Formula; Symmetry; System; Functional; Result; experimental value
Sc2BC2; I4/mmm; -; r²SCAN+rVV10; cell volume per atom 11.8 Å^3/atom; -
Ca6GeO8; Fm-3m; -; DFT-r2SCAN; bulk modulus K 116 GPa; -
MgO; -; -; Boltzmann equation in r²SCAN; "off-diagonal share of the lattice thermal conductivity at 300 K from r2SCAN Boltzmann transport 0.40 %; ratio of maximum to minimum directional lattice thermal conductivity at 300 K from the Boltzmann transport equation with the r2SCAN functional 1.00; r2SCAN BTE phonon thermal conductivity κph in the direction of poorest heat conduction at 300 K 58.15 W/(m·K); mean relative spectral width of the phonon modes at 300 K from Boltzmann transport theory at the r²SCAN level 0.72 %; Tr(κL)/3 at 300 K from DFT (r2SCAN) and the Boltzmann transport equation 58.15 W/(m·K); mean phonon thermal conductivity κph at 300 K and 20 nm grain size calculated with the r2SCAN functional 20.04 W/(m·K)"; thermal conductivity 38 W/(m K) (ceramic, 298 K)
alpha-V4As3; -; -; DFT-r2SCAN; ΔHf -0.61 eV per atom; -
Li4Sr2MgGe2N6; C2/m; -; DFT-r2SCAN; bulk modulus K 92 GPa; -
ordered In0.2Al0.8Sb; Imm2; -; Boltzmann equation in r²SCAN+rVV10; "off-diagonal share of the lattice thermal conductivity at 300 K from r2SCAN Boltzmann transport 0.80 %; ratio of maximum to minimum directional lattice thermal conductivity at 300 K from the Boltzmann transport equation with the r2SCAN functional 1.50; r2SCAN BTE phonon thermal conductivity κph in the direction of poorest heat conduction at 300 K 15.79 W/(m·K); mean relative spectral width of the phonon modes at 300 K from Boltzmann transport theory at the r²SCAN level 0.38 %; r²SCAN+rVV10 κl,avg at T = 300 K 19.1 W/(m·K)"; -
CsHg3Bi; Cmcm; (131) surface; r²SCAN+rVV10; workfunction 3.48 eV; -
Sc2CuAl2; C2/m; -; DFT-r2SCAN; net magnetization 0.00 μB per atom; -
MoSe2; R3m; -; r²SCAN+rVV10; "κph,a (300 K, r2SCAN BTE) 49.71 W/(m·K); component of the lattice thermal conductivity tensor along b at 300 K (DFT-r2SCAN, BTE) 49.71 W/(m·K); lattice contribution to the c-axis thermal conductivity at 300 K from Boltzmann transport theory at the r2SCAN level 2.53 W/(m·K); mean free path above which phonons carry half of the heat at 300 K (Boltzmann transport, r²SCAN) 122.9 nm; lattice contribution to the thermal conductivity at 300 K (directional average, single isotope per element, r2SCAN + BTE) 37.22 W/(m·K); fractional four-phonon contribution to the inverse lifetime of heat-carrying phonons at 300 K from Boltzmann transport theory at the r2SCAN level 1.9 %"; MoSe2 (P63/mmc): thermal conductivity 35 W/(m K) (in the basal plane, 295 K, time-domain thermoreflectance), thermal conductivity 2.5 W/(m K) (along c, 295 K, time-domain thermoreflectance)
HfTaRe2; Fm-3m; -; DFT-r2SCAN; "shear modulus μ 119 GPa; modulus of elasticity in tension 310 GPa"; -
Sc3Ru2Au; P-3m1; (0001) slab; DFT-r2SCAN; workfunction 3.80 eV; -
PmHg2Te; Cmcm; -; r²SCAN+rVV10; ΔHf -0.91 eV per atom; -